Computed values

CO$_{2}$ (space group Pbcn), at 4.5 GPa by rVV10 → V/N 11 Å^3/atom; vs measured: CO2 (Pa-3) at ambient pressure: volume 14.82 Å³/atom (150 K, diffraction)
Y$_{2}$MgO$_{4}$ (space group Cmce) by HSE06 → V/N 12 Å^3/atom
pyrochlore Ru$_{2}$Y$_{2}$O$_{7}$, -0.5% uniaxial strain along [001] by PET-OMat-S (machine-learned potential) → V/N 12 Å^3/atom
Ca2CdAsBi (space group Cmc21) by r2SCAN → V/N 28 Å^3/atom